DFT results

| formula | symmetry | system | method | remark | result | measured |
|---|---|---|---|---|---|---|
| ZrAgZnSn | Pmmm | neutral Zr-on-Zn antisite, 32-atom cell | BEEF-vdW | - | density of states within about 0.4 eV of the Fermi level 0.423 states/eV per atom | - |
| La1 Ni1 O3(11-20) surface | R-3c, #167 | 5.4 Å thick | AM05 | - | calculated band gap 0.0 eV | bulk La1 Ni1 O3 (R-3c): band gap = 0 eV (a metal, no gap) |
| MoSi2-type Au2Al | I4/mmm | Li substituting for Al, 1 in 9 | r2SCAN meta-GGA | - | density of states within about 0.4 eV of the Fermi level 0.228 states/eV per atom | - |
| C3 O1 Ti4 | Cmmm, #65 | C-site Ge (site 2 of 2), substitution level 1/12 | DFT (PBEsol) | - | substitution energy 3.7 eV | - |
| Be1 S1 Te1 Zn1 | Cm, #8 | - | DFT-LDA | doubtful: it includes the strain energy of another functional's geometry | energy of mixing from BeZnTe2 and BeZnS2 in the R3m structure 59.99 meV/atom | - |
| UOF4 | R3m | Cl substituting for F (site 3 of 3), 1 in 24 | HSE06 hybrid DFT | - | calculated widest gap near the Fermi level 3.745 eV; calculated gap between filled and empty levels 3.745 eV | - |
| Si4Se3S | P1 | - | rev-vdW-DF2 | - | energy of mixing from SiSe and SiS in the Cmc21 structure 3.097 meV/atom | - |
| TiPdIn | P63/mmc | neutral In-on-Ti antisite, 36-atom cell | r2SCAN meta-GGA | - | density of states within about 0.4 eV of the Fermi level 0.680 states/eV per atom | - |